Simulation summary

Nb5Mo4 in P-3m1, (0001)-oriented surface, 8.3 Å thick layer; r2SCAN+SOC; work function Φ 3.77 eV
Y3AuAl3Ge2 in P-62m, (10-10)-oriented surface, 6.0 Å thick layer; HSE06 (remark: doubtful: it includes the strain energy of another functional's geometry); E_surf 1.07 J/m2
Hf2VN3 in P-3m1, neutral N vacancy defect (Va_{N}) (next to 6 Hf), vs. pure elements, 24 atoms/cell; PBEsol (remark: doubtful); E_form 3.41 eV
Sc2Ag6As4O15N in Cm; PBEsol (remark: doubtful: the moment doesn't fit the electron count, so bands are partly filled on this k-mesh); calculated maximum bandgap in the neighbourhood of the Fermi energy 0.841 eV; calculated HOMO-LUMO energy gap ΔEHL 0.000 eV
NbSi3C4 in Pm, substitutional Ge impurity at the C site (Ge_{C}) (site 1 of 8), 1 of 16 replaced; PBEsol; near-Fermi-level density of states (DOS, window half-width ≈ 0.4 eV) 0.219 states/eV per atom
MoNCl3 in P-1, nanosheet, 2-layer-thick film; HSE06; calculated smallest valence-to-conduction band gap at the same k-point 2.771 eV
BiSb3 in R-3m; r2SCAN; lattice parameter a 8.801 angstrom; c-axis length 11.84 angstrom; ρ 7.203 g cm⁻³; ⟨dNN⟩ 2.937 angstrom; average distance from Bi to its 6 nearest neighbors 3.239 angstrom
Ga2AlAsSe3 in Cm; PBEsol (remark: without LO-TO splitting); highest optical phonon frequency at Γ 413 1/cm
Pd2B in Pnnm, substitutional Zn impurity at the Pd site (Zn_{Pd}), 1 of 16 replaced; optB88-vdW; near-Fermi-level density of states (DOS, window half-width ≈ 0.4 eV) 0.250 states/eV per atom
LaNbMnGe2 in I-4m2, (100)-oriented surface, 4.0 Å thick layer; rev-vdW-DF2; calculated electronic band gap 0.00 eV
AgZn2GaS4, (100) film, about 11 Å thick ({110} on the underlying tetragonal axes); HSE06; calculated electronic band gap 2.54 eV
HfNi2Te3 in C2/m; OFR2; near-Fermi-level density of states (DOS, window half-width ≈ 0.4 eV) 0.818 states/eV per atom
SrPt3Si2 in P6_3/mmc, neutral Sr vacancy defect (Vac_{Sr}), vs. pure elements, 36 atoms/cell; r2SCAN; E_form 4.08 eV
TiMnS4 in C2/m; r2SCAN+rVV10; cell volume per atom 18.8 A^3/atom
GaAl3P2Sb2 in Cm; PBEsol; calculated electronic band gap 0.39 eV
Nb12MoAl3 in Pmmm, neutral Nb vacancy defect (Vac_{Nb}) (site 5 of 5), 32-atom host supercell; r2SCAN; mean outward displacement of first-shell atoms from the defect site 0.008 angstrom; displacement d_max of the most displaced host atom 0.189 angstrom
Ca2Ni4AlSi3 in C222, substitutional Sb impurity at the Si site (Sb_{Si}) (4-fold site), 1 of 9 replaced; LDA; near-Fermi-level density of states (DOS, window half-width ≈ 0.4 eV) 0.599 states/eV per atom
NaSr2RuO6 in P2_1/c, neutral Ru vacancy defect (Vac_{Ru}), vs. pure elements, 40 atoms/cell; SevenNet-0 (machine-learned potential); E_form 11.21 eV
Sb2S3 in P2_1/m, nanosheet, 2-layer-thick film; r2SCAN+rVV10; ionization potential 5.25 eV
TiTaCo2Ni4 in Pmm2; PBEsol; net magnetization 0.22 Bohr magnetons per atom
YNpSb2 in P4/mmm, (110)-oriented surface, 6.1 Å thick layer; PBEsol+SOC; net magnetization 0.91 Bohr magnetons per atom
Ba7LaBi2Se4 in P1, well-separated dopants; PBEsol; near-Fermi-level density of states (DOS, window half-width ≈ 0.4 eV) 0.745 states/eV per atom; pair binding energy (negative = bound) -0.086 eV
NaSrBi in P-62m, (10-10)-oriented surface, 14.4 Å thick layer; TASK; conduction band minimum below the vacuum level 1.03 eV
ZrTaIr6 in P4/mmm, neutral Ta vacancy defect (Vac_{Ta}), 32-atom host supercell; PBEsol; near-Fermi-level density of states (DOS, window half-width ≈ 0.4 eV) 0.745 states/eV per atom
InAl4PAs4 in Imm2, substitutional Ga impurity at the Al site (Ga_{Al}) (site 2 of 4), 1 of 20 replaced; PBEsol; substitutional energy 0.27 eV
PdAuIn4 in P4/mmm; vdW-DF3-opt2; near-Fermi-level density of states (DOS, window half-width ≈ 0.2 eV) 0.351 states/eV per atom
TiWB2 in Pmc2_1, (010)-oriented surface, 13.4 Å thick layer; rev-vdW-DF2; near-Fermi-level density of states (DOS, window half-width ≈ 0.2 eV) 0.397 states/eV per atom
CaF2 in Fm-3m, Ba substituting for Ca, 12.5% Ba; HSE06; lattice parameter a 5.568 angstrom; average distance from the dopant site to its 8 nearest neighbors 2.566 angstrom; volumetric strain based on volume per atom 5.614 %
Sc6C2Bi3 in I4/mmm, (101)-oriented surface, 13.0 Å thick layer; BEEF-vdW (remark: doubtful: it includes the strain energy of another functional's geometry); E_surf 0.92 J/m2
GdFeO3-type BiRhO3; r2SCAN; lattice parameter a 5.863 angstrom; lattice parameter b 7.761 angstrom; c-axis length 5.367 angstrom; ρ 9.788 g cm⁻³; ⟨dNN⟩ 2.100 angstrom; minimum interatomic distance 2.055 angstrom [experiment: a = 5.81, b = 7.772, c = 5.351 Å (synchrotron X-ray powder diffraction, on the paper's own axes)]
Cu2SiSe3 in Cmc2_1, (100)-oriented surface, 5.7 Å thick layer; MACE-MPA-0 (machine-learned potential); E_surf 0.18 J/m2
Mo2GeSi3 in P4mm; rev-vdW-DF2 (remark: doubtful: it includes the strain energy of another functional's geometry); formation enthalpy -0.37 eV per atom